First-principles data

crystal; symmetry; case; functional; remark; atomic volume [Å³/atom]; measured
tetragonal Y2Co2O5; P42/m; -; PET-OMat-S (machine-learned potential); -; 12; -
tetragonal CrPt; P4/mmm; -; PET-OMat-S (machine-learned potential); -; 13; -
trigonal TiPt2S2Se4; P3m1; under 1 GPa; r2SCAN+D3(BJ)-ATM; -; 20; -
cubic La6GdSe8; Fm-3m; -; DFT (r2SCAN); -; 30; -
TiMoCo8Al2; P3m1; -; DFT (r2SCAN); doubtful; 12; -
tetragonal EuFCl; P4/nmm; +2% [001] uniaxial strain; MACE-MPA-0 (machine-learned potential); -; 19; -
hexagonal Zr4CdC2As; P-6m2; -; DFT (r2SCAN); doubtful; 17; -
HfZrO4; Cmmm; -; TM; -; 13; -
tetragonal Ba4SrO5; I4/m; -; DFT (PBEsol); -; 20; -
molybdenum(VI) oxide-II; P21/m; -; rev-vdW-DF2; -; 13; MoO3 (Pnma): volume 12.69 Å³/atom (diffraction)
orthorhombic BaCaTi2O6; Pmm2; -2.4% biaxial strain parallel to (100); DFT (PBEsol); -; 12; -
cubic LiZrPdAl; P-43m; -; mBEEF; -; 16; -